1. tetragonal ZrHf2GeN4O2 [P4mm], superlattice with 1/1 periodicity: DFT (PBEsol) cell volume per atom 16.3 Å^3/atom
2. V2Ta Laves phase [Fd-3m]: DFT-LDA cell volume per atom 14.2 Å^3/atom [observed: volume 15.29 Å³/atom (diffraction)]
3. rhombohedral ZrRb2I3Br3 [R-3m], superlattice with 2/2 periodicity: hybrid DFT (HSE06) cell volume per atom 41.6 Å^3/atom
4. orthorhombic RuNb5SiGe [Pmm2], superlattice with 1/1 periodicity: hybrid DFT (HSE06) cell volume per atom 15.9 Å^3/atom
5. trigonal Cu4YLaLi2P4 [P-3m1], superlattice with 2/2 periodicity: PET-MAD-S 1.6 (machine-learned potential) cell volume per atom 15.6 Å^3/atom
6. orthorhombic Al3RuNi [Cmmm], superlattice with 1/1 periodicity: BEEF-vdW cell volume per atom 13.5 Å^3/atom
7. monoclinic Pd2Pt2Mo [C2/m]: DFT (r2SCAN) cell volume per atom 15.0 Å^3/atom
8. Ti6InSn [Pmm2], 1 + 1 superlattice: DFT (PBEsol) cell volume per atom 17.4 Å^3/atom